Simulation summary

| Crystal | Symmetry | Method | Remark | Result | lab value |
|---|---|---|---|---|---|
| MgBe3O4 | Pmn2_1, orthorhombic | hybrid DFT (HSE06) | - | calculated least direct gap 7.75 eV; density 3.04 g/cm³; energy above competing phases 72 meV/atom | - |
| Y3Si6N11 | P4bm, tetragonal | hybrid DFT (HSE06) | - | calculated least direct gap 4.34 eV | - |
| SeO2 | Pna2_1, orthorhombic | r2SCAN+rVV10 | - | calculated least direct gap 3.05 eV | - |
| MoSi7Se8S7F | P1, triclinic | hybrid DFT (HSE06) | - | calculated least direct gap 2.71 eV | - |
| Ba3Tb2O4(O2)2 | Cmce, orthorhombic | hybrid DFT (HSE06) | 4f levels left out | calculated least direct gap 3.88 eV | - |
| Cu2Mg2PH4Cl7 | Pc, monoclinic | hybrid DFT (HSE06) | - | calculated least direct gap 4.07 eV | - |
| Mg3Zn7F20 | P2/m, monoclinic | hybrid DFT (HSE06) | - | calculated least direct gap 6.41 eV | - |
| TlGd4Al3Ta2O16 | Cc, monoclinic | hybrid DFT (HSE06) | - | calculated least direct gap 4.37 eV | - |
| Ra3BaSrO(O2)4 | P4/nmm, tetragonal | hybrid DFT (HSE06) | - | calculated least direct gap 3.93 eV | - |
| PbTcO3 | C222_1, orthorhombic | hybrid DFT (HSE06) | - | calculated least direct gap 2.80 eV | - |
| LaYO3 | R-3 | hybrid DFT (HSE06) | - | calculated least direct gap 5.02 eV; calculated band gap with spin-orbit coupling 5.00 eV; density 5.55 g/cm³; energy above competing phases 25 meV/atom | - |
| Na2ZnSe2 | Ibam | hybrid DFT (HSE06) | - | calculated least direct gap 2.81 eV; density 3.73 g/cm³; energy above competing phases 6 meV/atom | band gap = 2.9 eV (powder, diffuse reflectance) |
| BeZrN2 | P3m1, trigonal | r2SCANh | - | calculated least direct gap 3.59 eV; calculated band gap with spin-orbit coupling 2.97 eV; density 5.03 g/cm³; energy above competing phases 196 meV/atom | - |
| Ta3Ir2PtAl2Sb | I-4m2, tetragonal | hybrid DFT (HSE06) | - | calculated least direct gap 0.82 eV; calculated band gap with spin-orbit coupling 0.81 eV | - |
| Ba7Cu8ZnSi16O48 | P1, triclinic | hybrid DFT (HSE06) | - | calculated least direct gap 3.85 eV; density 4.14 g/cm³ | - |
| Ba2AsF | Pbca, orthorhombic | HSE06+D3 | - | calculated least direct gap 2.10 eV; calculated band gap with spin-orbit coupling 1.97 eV; density 5.27 g/cm³; energy above competing phases 19 meV/atom | - |
| AuAlTe2 | I-42d, tetragonal | r2SCAN+rVV10 | - | calculated least direct gap 0.77 eV | - |
| Rb2CaSnO4 | Pbcn, orthorhombic | hybrid DFT (HSE06) | - | calculated least direct gap 4.18 eV | - |
| MnGaO3 | P-1, triclinic | hybrid DFT (HSE06) | - | calculated least direct gap 3.68 eV; density 5.23 g/cm³ | - |
| Li6GeTe | I4_1/amd, tetragonal | hybrid DFT (HSE06) | - | calculated least direct gap 0.98 eV; calculated band gap with spin-orbit coupling 0.85 eV | - |
| Lu2In4O9 | P63cm | hybrid DFT (HSE06) | - | calculated least direct gap 2.94 eV | - |
| Zn5Te4S | R3m, rhombohedral | HSEsol | - | calculated least direct gap 1.39 eV; calculated band gap with spin-orbit coupling 1.09 eV; density 5.51 g/cm³; energy above competing phases 47 meV/atom | - |
| cubic GaAs | - | r2SCANh | - | calculated least direct gap 1.49 eV; calculated band gap with spin-orbit coupling 1.38 eV; density 5.31 g/cm³; energy above competing phases -482 meV/atom | band gap = 1.43 eV (sphalerite, at Γ), band gap = 1.35 eV (direct), density = 5.32 g/cm³ (zincblende, 300 K) |
| K2CuPO4 | C2/m, monoclinic | hybrid DFT (HSE06) | - | calculated least direct gap 4.19 eV; density 2.97 g/cm³; energy above competing phases 3 meV/atom | - |
| Hf3Au4Sn4 | Cm, monoclinic | hybrid DFT (HSE06) | - | calculated least direct gap 0.79 eV; calculated band gap with spin-orbit coupling 0.41 eV | - |
| Al8As6S3 | Cmc2_1, orthorhombic | hybrid DFT (HSE06) | - | calculated least direct gap 2.79 eV; calculated band gap with spin-orbit coupling 2.75 eV | - |
| NbSCl | P63mc | HSE06+D3 | - | calculated least direct gap 1.75 eV; calculated band gap with spin-orbit coupling 1.26 eV; density 4.88 g/cm³; energy above competing phases 62 meV/atom | - |
| CuTaN2 | I-42d | HSE06+D3 | - | calculated least direct gap 2.10 eV; calculated band gap with spin-orbit coupling 1.14 eV; density 9.18 g/cm³; energy above competing phases 269 meV/atom | CuTaN2 (R-3m): optical gap = 1.5 eV (powder, diffuse reflectance) |
| LiSrYbAlSbSe2 | R-3m, rhombohedral | hybrid DFT (HSE06) | - | calculated least direct gap 1.86 eV; calculated band gap with spin-orbit coupling 1.16 eV | - |
| sodalite-type Sr4Al6WO16 | I-43m, cubic | hybrid DFT (HSE06) | - | calculated least direct gap 5.22 eV | - |
| K3SiS3 | C2/m, monoclinic | hybrid DFT (HSE06) | - | calculated least direct gap 4.09 eV; density 2.06 g/cm³; energy above competing phases -8 meV/atom | - |
| BeSiN2 | Pna21 | hybrid DFT (HSE06) | - | calculated least direct gap 6.85 eV | - |